Calculated properties

mBEEF run on Ni2YZn4, (100) thin film, thickness: approx. 10 Å, indexing: ordered cell finished: calculated band-gap energy = 0.00 eV
HSE12 run on Cl2Se2Zr (space group C2/m, monoclinic), freestanding sheet, 2 layers thick finished: calculated band-gap energy = 2.53 eV
HSE06 run on Al3Ti2Zn, (100) thin film, thickness: approx. 8 Å, indexing: ordered cell, substitution: Ga for outermost Al finished: calculated band-gap energy = 0.00 eV
r2SCAN run on AuPSr(100) surface (space group Immm, orthorhombic), d_slab = 6.4 Å finished: calculated band-gap energy = 0.00 eV
HISS run on Ga2OTi6 (space group Fm-3m, cubic) finished: calculated band-gap energy = 0.36 eV
HSE06 run on V2Mn3CoSi2 (space group R3m) (remark: doubtful) finished: calculated band-gap energy = 0.73 eV
LDA (VWN) run on BiTe3Y4 (space group Cmmm, orthorhombic) finished: calculated band-gap energy = 0.00 eV
vdW-DF-C09 run on ordered Mg0.5Zn0.5LaSn (space group Immm, orthorhombic) finished: calculated band-gap energy = 0.00 eV
r2SCAN run on MoNi3 (space group P63/mmc), (10-10) surface, 4.3 Å film finished: calculated band-gap energy = 0.00 eV
evGW0@r2SCAN run on Cd2SSe4TeZn4 (space group Cm, monoclinic) finished: calculated band-gap energy = 1.92 eV
PBEsol run on Sn2YZn(100) surface (space group P4/nmm, tetragonal), d_slab = 6.5 Å finished: calculated band-gap energy = 0.00 eV
r2SCAN run on Ir4Ni3PtRh6 (space group P1, triclinic) finished: calculated band-gap energy = 0.00 eV
r2SCAN run on Y2SSeH2 (space group P-3m1), (11-20) surface, 5.6 Å film finished: calculated band-gap energy = 2.14 eV
HSE06+D3(BJ) run on Fe2Te (space group P-3m1, trigonal), freestanding sheet, 1 ML finished: calculated band-gap energy = 0.00 eV
PBEsol+DMFT run on Cl4Cu6SSe3 (space group R3, rhombohedral) finished: calculated band-gap energy = 0.00 eV
HSE06 run on Au2Cu3(0001) surface (space group R-3m, rhombohedral), d_slab = 3.6 Å finished: calculated band-gap energy = 0.00 eV
r2SCAN+rVV10 run on Ni4Ti(110) surface (space group I4/m, tetragonal), d_slab = 7.9 Å finished: calculated band-gap energy = 0.00 eV
HSE06 run on Si2GeSn (space group Fmm2), (010) surface, 19.4 Å film, hydrogen-capped finished: calculated band-gap energy = 0.80 eV
HSEsol+SOC run on HfGeTe, (100) film, about 10 Å thick, with Pb for the outermost Ge finished: calculated band-gap energy = 0.00 eV
HSE06 run on AlCo2Zr2(010) surface (space group Immm, orthorhombic), d_slab = 13.0 Å finished: calculated band-gap energy = 0.00 eV
r2SCAN run on ordered LiIn2BiSe0.5S1.5 (space group C2, monoclinic) finished: calculated band-gap energy = 0.00 eV
SCAN run on Al2GaN3(10-10) surface (space group P31m, trigonal), d_slab = 14.1 Å finished: calculated band-gap energy = 3.10 eV [measured: Al2GaN3 (alloy, P63mc): band gap = 4.87 eV (film, optical transmittance and reflectance)]
GW (G0W0 from PBEsol) run on Ca2MgO3(001) surface (space group Immm, orthorhombic), d_slab = 14.6 Å (remark: doubtful) finished: calculated band-gap energy = 3.70 eV
HSE06 run on UNi3Pt2 (space group Imm2) finished: calculated band-gap energy = 0.00 eV
GW (G0W0 from PBEsol) run on ClLiO2 (space group P42/ncm, tetragonal) finished: calculated band-gap energy = 5.87 eV
HSE06 run on Y3Zn2Ga, (110) film, about 8 Å thick finished: calculated band-gap energy = 0.00 eV
optPBE-vdW run on AlGa2Pd2 (space group P-3m1, trigonal) finished: calculated band-gap energy = 0.00 eV
PBEsol run on Ag3Pt(311) surface (space group Pm-3m, cubic), d_slab = 4.8 Å finished: calculated band-gap energy = 0.00 eV
HSE12s run on Ca2RhAl3 (space group P63/mmc), (10-10) surface, 14.4 Å film finished: calculated band-gap energy = 0.00 eV
r2SCAN run on C2Mn2Sr(100) surface (space group I4/mmm, tetragonal), d_slab = 7.1 Å finished: calculated band-gap energy = 0.00 eV
WC run on Sr3PdSn3Bi2 (space group P-62m), (10-10) surface, 14.1 Å film finished: calculated band-gap energy = 0.00 eV
r2SCAN run on BiF6Rb (space group R-3, rhombohedral) finished: calculated band-gap energy = 3.87 eV